With r²SCAN, we obtain for CaZr5O11 in Cmcm a dS/dΩ of the strongest Raman line with ω > 50 cm⁻¹ of 88.2 10⁻⁹ per cm and steradian, a total Raman scattering efficiency above 50 cm⁻¹ (excluding LO modes) of 825.1 10⁻⁹ per cm and steradian, a fraction of the total integrated Raman intensity in the strongest peak of 11 % and an ω_max(Γ) without LO-TO splitting of 837 cm⁻¹.
Calculations on InAsS in Pnma with perturbation theory for the Raman spectrum (r²SCAN, on rev-vdW-DF2's modes) yield a dS/dΩ of the strongest Raman line with ω > 50 cm⁻¹ of 7110.8 10⁻⁹ per cm and steradian, a total Raman scattering efficiency above 50 cm⁻¹ (excluding LO modes) of 33232.0 10⁻⁹ per cm and steradian and a fraction of the total integrated Raman intensity in the strongest peak of 21 %.
Calculations on zinc(II) selenide (ZnSe) in P6222 with r²SCAN+D3 yield a dS/dΩ of the strongest Raman line with ω > 50 cm⁻¹ of 498.8 10⁻⁹ per cm and steradian, a total Raman scattering efficiency above 50 cm⁻¹ (excluding LO modes) of 1186.6 10⁻⁹ per cm and steradian, a fraction of the total integrated Raman intensity in the strongest peak of 42 % and an ω_max(Γ) without LO-TO splitting of 237 cm⁻¹. In the lab, ZnSe (zinc blende, F-43m) shows a highest zone-centre phonon of 205 cm⁻¹ (powder, 300 K, Raman scattering).
Calculations on orthorhombic-I ZrO2 in Pbca with r²SCAN+D3 yield a dS/dΩ of the strongest Raman line with ω > 50 cm⁻¹ of 124.9 10⁻⁹ per cm and steradian, a total Raman scattering efficiency above 50 cm⁻¹ (excluding LO modes) of 929.2 10⁻⁹ per cm and steradian, a fraction of the total integrated Raman intensity in the strongest peak of 13 % and an ω_max(Γ) without LO-TO splitting of 793 cm⁻¹. When ZrO2 (monoclinic, P21/c) is measured, the highest zone-centre phonon is 757 cm⁻¹ (highest Raman-active mode, Raman spectroscopy).
With r²SCAN, we obtain for TlPr3O6 in Cmc21 a dS/dΩ of the strongest Raman line with ω > 50 cm⁻¹ of 347.2 10⁻⁹ per cm and steradian, a total Raman scattering efficiency above 50 cm⁻¹ (excluding LO modes) of 2319.9 10⁻⁹ per cm and steradian and a fraction of the total integrated Raman intensity in the strongest peak of 15 %.